Within r²SCAN+D3, B1 AgCl is found to have an a of 5.503 Å. As measured, it has a = 5.55 Å. Within r²SCAN+D3, defect chalcopyrite HgIn2Se4 is found to have a volume per atom of 29 Å^3/atom. In the lab, HgIn2Se4 (I-4) shows a volume of 28.00 Å³/atom (diffraction). Na1 O4 V2 in C2/c, no. 15 was studied in r²SCAN+D3, where its ΔHf equals -2.5 eV atom⁻¹. TiNiSb in F-43m was studied in AM05, where its ΔHf equals -0.5 eV atom⁻¹. Within MS2, MnGeAs2 in I-42d is found to have a spin moment per Mn atom of 3.97 μ_B. Within G0W0@r²SCAN, O1 S1 Th1 in P4/nmm, no. 129 (with r2SCAN cell and atomic positions) is found to have a calculated band gap of 2.6 eV. As measured, it has an optical gap of 2.22 eV (at an unstated temperature, by optical absorption, on a single crystal). Within GGA-PBE, corundum-type Mg4Nb2O9 is found to have a calculated minimum vertical gap between the valence and conduction bands of 3.66 eV. Within r²SCAN, cubic Laves phase HoRh2 is found to have an a of 7.464 Å. In the lab, it shows a = 7.426 Å (C15 Cu2Mg type). columbite-type NiNb2O6 was studied in B3LYP, where its calculated minimum vertical gap between the valence and conduction bands equals 4.64 eV. When NiNb2O6 (Pbcn) is measured, the band gap is 2.2 eV (columbite-type orthorhombic). Within PBE+D3, Br3 Ga1 in P21/c, no. 14 is found to have a calculated minimum vertical gap between the valence and conduction bands of 3.09 eV. ZrS3 in P21/m was studied in r²SCAN+D3 (remark: the highest of several in any direction), where its LO phonon frequency at Γ equals 541 1/cm. LaNiO2 in P4/mmm was studied in vdW-DF2, where its incompressibility equals 129 GPa.